Task: estimate the r2SCAN meta-GGA result for zinc blende boron phosphide (space group F4̄3m).
Answer: a-axis length 4.532 Å, ρ_calc 2.982 g/cm3 and ⟨d_NN⟩ 1.962 Å
Experimentally, BP (F-43m) has a = 4.538 Å (zinc blende, single crystal, 100 K, single-crystal XRD) and a density of 2.9 g/cm³ (sphalerite, low-temperature form).

Q: What does DFT (PBE) give for LiNbO3-type magnesium metasilicate (+2.4% biaxial strain parallel to (0001))?
A: The a-axis length is 4.994 Å, the cell length c is 12.41 Å, the ρ_calc is 3.730 g/cm3, the ⟨d_NN⟩ is 1.844 Å, the minimum first-shell distance around O is 1.789 Å and the first-shell O bond distance (max.) is 2.174 Å.
Experiment gives unstrained MgSiO3 (enstatite (orthorhombic pyroxene), Pbca) a density of 3.198 g/cm³ (single crystal, 298 K).

Task: estimate the DFT-LDA result for half-Heusler LiMgBi (space group F4̄3m).
Answer: a-axis length 6.668 Å, ρ_calc 5.381 g/cm3 and ⟨d_NN⟩ 2.888 Å
As measured, LiMgBi (F-43m) has a = 6.73 Å (MgAgAs type).

Task: estimate the DFT (PBE) result for TiO2 (space group Pca21) (at 8 GPa).
Answer: a-axis length 4.997 Å, lattice parameter b 4.673 Å, cell length c 4.774 Å, ρ_calc 4.759 g/cm3, ⟨d_NN⟩ 1.888 Å and average of the 7 shortest interatomic distances from the Ti site 2.028 Å
Experimentally, TiO2 (rutile, P42/mnm) at ambient pressure has a density of 4.24 g/cm³ (specific gravity).